DFT results

With SevenNet-0 (machine-learned potential), we obtain for AuRu4Tb (#216) a formation energy from the elements of 0.1 eV/atom.

With DFT-HSE06, we obtain for Ti8Fe6IrPt (I4/mmm) a mean atomic volume of 13 Å3/atom.

With SevenNet-l3i5 (machine-learned potential), we obtain for CrIr2Ni (#119) an incompressibility of 302 GPa.

With HISS, we obtain for C2N2O6S2 (#15) (1.5 GPa) a calculated minimum direct energy gap of 6.076 eV.

With MACE-MPA-0 (machine-learned potential), we obtain for AuInNi2 (#123) (under biaxial strain of +1.5% in the (100) plane, other dimensions fixed) a total energy per atom referenced to zero strain of 6.066 meV atom⁻¹ and a half-trace of the in-plane stress tensor (compression negative) of 4.202 GPa.

With DFT-HSE06, we obtain for CaCl6Li2Pb (#146) (+1.5% uniaxial deformation along [0001]) a mean atomic volume of 25 Å3/atom.

Calculations on WVS2Se2 (P-6m2) with HSE06+D3(BJ) yield a net spin moment of 0.2 μ_B/atom.

Calculations on RhSn (#62) with DFT-r2SCAN yield a mean atomic volume of 19 Å3/atom. In the lab, RhSn (P213) shows a volume of 16.92 Å³/atom (diffraction).

With rMS-RPBEl, we obtain for AgAu2Sb (#123) a formation energy from the elements of 0.1 eV/atom.

Calculations on Au2InPd7Sn2 (#8) (20 GPa) with DFT-r2SCAN yield a longest In bond length in the first coordination shell of 2.966 Å and a ΔV/V0 of -9.887 %.

With DFT-r2SCAN, we obtain for Ca3O8V2 (#12) (-0.75% uniaxial deformation along [010]) an electron band mass of 2.10 m0.

With PET-OMat-S (machine-learned potential), we obtain for TiTaNb2W4 (C2/m) a mean atomic volume of 17 Å3/atom.

With PET-OMat-S (machine-learned potential), we obtain for PtNi7Si8 (Cm) a lowest zone-center optical phonon frequency (negative if imaginary) of 78.67 cm^-1.

Calculations on C5BCl2MnO5 (Fdd2) (at 3 GPa) with HSE06+D3 yield a longest O bond length in the first coordination shell of 1.141 Å and a ΔV/V0 of -17.02 %.

Calculations on Ag3KO6Rb2 (#12) with DFT-HSE06 yield a calculated band gap of 2.3 eV.

With N12, we obtain for Al5As2NSb2 (#160) a formation energy from the elements of 0.0 eV/atom.

With PBEsol+U, we obtain for MgO5V2 (#63) a net spin moment of 0.2 μ_B/atom.

Calculations on Cr7Ge (Pm-3) (+1% biaxial strain in the (111) plane) with DFT-HSE06 yield a mean atomic volume of 12 Å3/atom.

Calculations on Ta11W (#65) (+3% biaxial strain parallel to (001)) with PET-OMAD-S (machine-learned potential) yield a total energy per atom referenced to zero strain of 12.85 meV atom⁻¹ and a half-trace of the in-plane stress tensor (compression negative) of 4.291 GPa.

With PET-OMat-S (machine-learned potential), we obtain for Mg8RhU2 (#123) a lowest zone-center optical phonon frequency (negative if imaginary) of 56.26 cm^-1.

Calculations on Li2In2SiS6 (Cc) with DFT-PBEsol yield a calculated band gap of 2.1 eV. In the lab, it shows a band gap of 3.61 eV.

Calculations on InV5 (#65) with DFT-HSE06 yield an incompressibility of 177 GPa.

Calculations on Mg5OSn2Sr (#8) with DFT (LDA) (remark: doubtful: it includes the strain energy of another functional's geometry) yield a formation energy from the elements of -0.8 eV/atom.

Calculations on GePtSiTi2 (#71) with DFT-r2SCAN yield a configurational energy (Pmc21 ordering taken as zero) of -3.492 meV atom⁻¹.